| formula | symmetry | case | theory | remark | result | experiment |
|---|---|---|---|---|---|---|
| hexagonal-diamond Ge | P6_3/mmc | +3% uniaxial strain along [11-20] | DFT (PBE) | - | volume 24.3 Å³/atom | unstrained Ge (Fd-3m): volume = 22.64 Å³/atom (298 K, diffraction) |
| InGa2P3 | Imm2 | +2% biaxial strain in the (001) plane | GW (G0W0@PBE) | - | calculated smallest direct gap 1.827 eV | - |
| GaAlBN3 | P3m1 | at 7.5 GPa | DFT (PBEsol) | - | hole mass (harmonic mean over directions) 0.588 m_e | - |
| ScNbSb2Cl2 | P-6m2 | - | PBE+D3(BJ) | - | volume 22.2 Å³/atom | - |
| BaSrNb2O6 | P4/mmm | - | DFT (PBEsol) | - | volume 13.2 Å³/atom | - |
| Cu3Co2Ni | P-3m1 | - | PET-OMat-S (machine-learned potential) | - | elastic constant C11 295.1 GPa; elastic constant C12 126.2 GPa; elastic constant C13 77.25 GPa; elastic constant C33 347.9 GPa; elastic constant C44 39.15 GPa | - |
| ordered Ga0.5Al0.5P | P3m1 | -2% uniaxial strain along [11-20] | PET-OMat-S+D3(BJ) (machine-learned potential) | - | energy relative to the unstrained cell 3.460 meV/atom; uniaxial stress, positive in tension -2.739 GPa | - |
| ordered Al0.75Ga0.25P | P-43m | - | PET-OMAD-S (machine-learned potential) | - | shear modulus (Hill average) 43.19 GPa; Young's modulus (Hill average) 110.2 GPa; elastic constant C11 120.5 GPa; elastic constant C12 62.41 GPa; elastic constant C44 56.33 GPa; Poisson's ratio (Hill average) 0.276 | - |
| ordered W0.75Mo0.25O3 | Pmm2 | +1.5% biaxial strain in the (100) plane | DFT (PBEsol) | doubtful | hole mass (harmonic mean over directions) 1.621 m_e | - |
| PbO | - | two-dimensional structure, +1.5% biaxial strain in its plane | DFT (PBEsol) | - | mean electron effective mass 0.38 m_e | - |
| SnWTe4 | P2/m | - | PET-OMAD-S (machine-learned potential) | without LO-TO splitting | highest zone-center phonon frequency 178 cm-1 | - |
| CoSb6Te2 | P-62m | - | DFT (LDA) | without LO-TO splitting | highest zone-center phonon frequency 161 cm-1 | - |
| Na3Cl2Br | I4/mmm | +3% biaxial strain in the (110) plane | PW91 | - | energy relative to the unstrained cell 5.852 meV/atom; mean in-plane stress, positive in tension 1.172 GPa | - |
| In2AlP3 | P-3m1 | - | vdW-DF-cx | - | volume 19.6 Å³/atom | - |
| MoTi | Pm-3m | - | DFT (PBEsol) | - | density 7.813 g/cm³; mean distance to the nearest neighbour 2.708 Å; lattice constant a 3.127 Å; mean distance from the Mo site to its 8 nearest neighbours 2.708 Å | - |
| ordered GeS0.25Se0.75 | Pm | - | HSE06@PBE | - | calculated band gap 1.22 eV | GeS0.25Se0.75 (alloy, Pnma): band gap = 1.27 eV (nanostructure, diffuse reflectance) |